Simulation summary

We ran PBEsol on Y2TaNbO8 (P-1) and found that its enthalpy of formation is -3.25 eV atom⁻¹. We ran r2SCAN+D3(BJ) on the alpha-quartz SiO2 (0001) surface (9.1 Å film) and found that its calculated energy band gap is 4.41 eV. Measurements on bulk SiO2 (α-quartz, P3121) find a band gap of 8.9 eV. When a neutral Zn interstitial in MgCd2ZnS2O2 (Amm2) (32-atom cell, from the pure elements) is calculated with PBE, the energy of formation is 1.92 eV. We ran EAM (force field) on Au (I4/mmm, tetragonal) and found that its atomic volume is 16.9 A^3/atom. When Au (Fm-3m) is measured, the volume is 16.96 Å³/atom (diffraction). When Mg2SSe (Cm, monoclinic) is calculated with HSE06@PBE, the calculated max. energy gap near EF is 3.855 eV and the calculated energy gap between occupied and unoccupied states is 3.855 eV. We ran rev-vdW-DF2 on a 2D slab of 2H-WS2 (P63/mmc, hexagonal) (2 layers) and found that its VBM depth below vacuum is 5.57 eV. Experiment gives WS2 (R3m) an ionisation energy of 5.74 eV (film, 1 layer). We ran rSCAN on a neutral molybdenum monovacancy (next to 8 Mo) in Mo7W (Im-3m, cubic) (32-atom cell, Mo-rich) (remark: doubtful: it includes the strain energy of another functional's geometry) and found that its energy of formation is 2.76 eV. When neutral interstitial oxygen in Zr3Ag (Pm-3m, cubic) (32-atom cell) is calculated with r2SCAN, the near-Fermi-level density of states (DOS, window half-width ≈ 0.4 eV) is 1.099 states/eV per atom.